Calculated properties

Q: What does HSE06+D3(BJ) give for the point defect Ti_{Zr} (next to 6 S) in Zr2Sn3S7Se3 (space group P1, No. 1) (1 out of 4)?
A: The computed largest energy gap near the Fermi level is 1.318 eV and the computed occupied-unoccupied gap is 1.318 eV.

Q: What does LDA give for a sheet of TaMoS3Te (space group P2/m) (2 layers)?
A: The density of states N(E) averaged over approximately E_F ± 0.2 eV is 0.538 states/eV per atom.

Q: What does PBEsol give for LaMnO3 (space group Pnma) (remark: doubtful: the moment doesn't fit the electron count, so bands are partly filled on this k-mesh)?
A: The largest local magnetic moment (spin contribution) is 3.253 μB.
Experiment gives it an ordered moment of 3.87 μB (for Mn).

Task: estimate the MACE-MPA-0 (machine-learned potential) result for Bi substituting for Sn (site 1 of 3) in PdSn5 (space group Fmmm) (1 in 20).
Answer: substitutional energy 0.00 eV